Calculated properties

Within DFT-r2SCAN, Cr2 Ir1 Ni6 [Fmmm] is found to have a V/N of 11.4 Å³/atom.
C28H22CuF12N8OP2 [C2] was studied in r²SCAN+rVV10, where its V/N equals 9.9 Å³/atom.
Within DFT-r2SCAN, Mg1 N1 Y3 [R-3c] is found to have a V/N of 23.2 Å³/atom.
C₁₉H₁₅NO₃S [P-1] was studied in r²SCAN+rVV10, where its V/N equals 9.4 Å³/atom.
Within r²SCAN+rVV10, C₈H₆ClF₃N₂O₄ [P-1] is found to have a V/N of 10.5 Å³/atom. When it is measured, the volume is 11.54 Å³/atom (293 K, diffraction).
Within DFT-r2SCAN, Au1 Pd4 Y5 [P4/mmm] is found to have a V/N of 21.7 Å³/atom.
Within r²SCAN+rVV10, Cl8 Ga2 Mg1 [C2/c] is found to have a V/N of 25.3 Å³/atom.
O2 Sb3 Sr7 [I4/mmm] was studied in r²SCAN+rVV10, where its V/N equals 28.7 Å³/atom.
Ba3 O12 Re2 Sr1 Yb2 [Cm] was studied in DFT-r2SCAN, where its V/N equals 14.3 Å³/atom.
Within DFT-r2SCAN, B12 Ca1 La1 [Fm-3m] is found to have a V/N of 10.2 Å³/atom.
Within DFT-r2SCAN, Ir2 La4 Rh1 [C2/m] is found to have a V/N of 28.6 Å³/atom.
B4 Ta3 V3 [Amm2] was studied in DFT-r2SCAN, where its V/N equals 11.2 Å³/atom.
Within DFT-r2SCAN, Pd1 Y6 Zn5 [Immm] is found to have a V/N of 22.4 Å³/atom.
LiAu2 [Cmcm] was studied in DFT-r2SCAN, where its V/N equals 16.1 Å³/atom.
Au2 Sn1 Y2 [P4/mbm] was studied in DFT-r2SCAN, where its V/N equals 23.4 Å³/atom.
Within r²SCAN+rVV10, LaMnInTe3 [Cmcm] is found to have a V/N of 34.0 Å³/atom.
Within r²SCAN+rVV10, TaMoTe4 [Pm] is found to have a V/N of 26.1 Å³/atom.
Within DFT-r2SCAN, ScCo4Ge2 [P42/mnm] is found to have a V/N of 13.4 Å³/atom.
Within r²SCAN+U, cobalt tellurite [Pnma] is found to have a V/N of 12.2 Å³/atom.
Within DFT-r2SCAN, Ba1 Ca2 Ge2 [P2₁/m] is found to have a V/N of 30.8 Å³/atom.
Within r²SCAN+rVV10, Na4LiPa3Se8 [R-3m] is found to have a V/N of 25.4 Å³/atom.
Within DFT-r2SCAN, Ag3 Hf2 In2 [C2/m] is found to have a V/N of 19.7 Å³/atom.
Within DFT-r2SCAN, Ba2 Ir1 Pt3 Sn4 [P-4m2] is found to have a V/N of 24.0 Å³/atom.
TmSb [Pm-3m] was studied in r²SCAN+rVV10, where its V/N equals 25.9 Å³/atom. Experiment gives TmSb (Fm-3m) a volume of 28.14 Å³/atom (diffraction).
Within r²SCAN+rVV10, Cr1 Cs2 S6 U2 [C2/m] is found to have a V/N of 29.6 Å³/atom.
Within r²SCAN+rVV10, Cs5K3Cl8 [R-3m] is found to have a V/N of 37.2 Å³/atom.
In3 Mg3 Sn1 [P6₃/m] was studied in DFT-r2SCAN, where its V/N equals 24.2 Å³/atom.
Ca2 F11 Pa1 [Ibam] was studied in DFT-r2SCAN, where its V/N equals 17.2 Å³/atom.
Within DFT-r2SCAN, ErCoGe2 [Cmcm] is found to have a V/N of 17.1 Å³/atom.
Within r²SCAN+U, Ni1 O4 Tl2 [Ima2] is found to have a V/N of 13.9 Å³/atom.
Within DFT-r2SCAN, V2Rh5Si [Pbam] is found to have a V/N of 13.3 Å³/atom.
Within r²SCAN+rVV10, Cs1 Sc1 Se3 Zn1 [Cmcm] is found to have a V/N of 27.5 Å³/atom.